Simulation summary

formula & space group & system & theory & remark & result & experiment \\
\hline
perovskite CaH$_3$Rb & - & Sr$_{\mathrm{Ca}}$, substituted fraction x = 1/8 & HSE06 hybrid DFT & - & theoretical largest gap near E$_F$ 4.317 eV; theoretical gap between the highest occupied and lowest unoccupied levels 4.317 eV & - \\
M-type LuO$_4$Ta & - & - & AM05 & - & theoretical largest gap near E$_F$ 3.952 eV; theoretical gap between the highest occupied and lowest unoccupied levels 3.952 eV & - \\
Cs$_2$PdTe$_2$ & #55 & V$_{\mathrm{Te}}^{×}$, 30 atoms/cell & r2SCAN meta-GGA & - & theoretical largest gap near E$_F$ 0.470 eV; theoretical gap between the highest occupied and lowest unoccupied levels 0.470 eV & - \\
Ga4P3As & Cmc21 & neutral As-on-P antisite (site 1 of 2), 32-atom cell & DFT-LDA & - & theoretical largest gap near E$_F$ 0.972 eV; theoretical gap between the highest occupied and lowest unoccupied levels 0.972 eV & GaP0.75As0.25 (alloy, F-43m): band gap = 2.12 eV (300 K, indirect, single-crystal epitaxial film, optical measurement) \\
BiO2 & P-1 & Pd substituting for Bi (6-fold site), 1 in 12 & DFT (PBEsol) & - & theoretical largest gap near E$_F$ 0.809 eV; theoretical gap between the highest occupied and lowest unoccupied levels 0.043 eV & undoped BiO2 (C2/c): band gap = 2.0 eV (powder) \\
ordered In$_{0.25}$Ga$_{0.25}$Al$_{0.5}$N & #112 & - & PBE0 & - & theoretical largest gap near E$_F$ 4.055 eV; theoretical gap between the highest occupied and lowest unoccupied levels 4.055 eV & - \\
Fr$_2$O$_4$TaTl & #44 & S$_{\mathrm{O}}$ (5-fold site), S doping level: 3.12% & r²SCAN+D3(BJ)-ATM & - & theoretical largest gap near E$_F$ 3.940 eV; theoretical gap between the highest occupied and lowest unoccupied levels 3.940 eV & - \\
ordered In$_{0.8}$Al$_{0.2}$As & #82 & Ga$_{\mathrm{In}}$, substituted fraction x = 1/16 & HISS & - & theoretical largest gap near E$_F$ 1.384 eV; theoretical gap between the highest occupied and lowest unoccupied levels 1.384 eV & - \\
bixbyite In2O3 & Ia-3 & Be substituting for In (site 2 of 2), 1 in 16 & HSE06 hybrid DFT & doubtful & theoretical largest gap near E$_F$ 1.774 eV & undoped In2O3 (cubic bixbyite, Ia-3): band gap = 2.9 eV (indirect) \\
C$_2$MgMnO$_6$ & #148 & - & PBEsol+SOC & - & theoretical largest gap near E$_F$ 2.309 eV; theoretical gap between the highest occupied and lowest unoccupied levels 2.309 eV & - \\
ZnO & P3m1 & - & B3PW91 & - & theoretical largest gap near E$_F$ 2.715 eV; theoretical gap between the highest occupied and lowest unoccupied levels 2.715 eV & ZnO (wurtzite, P63mc): band gap = 3.2 eV \\
Al$_2$CdO$_6$Sn & #146 & Cd$_{\mathrm{Al}}^{×}$ (site 1 of 2), 40 atoms/cell & HSE06 hybrid DFT & - & theoretical largest gap near E$_F$ 3.163 eV; theoretical gap between the highest occupied and lowest unoccupied levels 0.000 eV; total spin magnetic moment of the cell 1 μ_B; maximum local spin moment 0.132 μ_B & - \\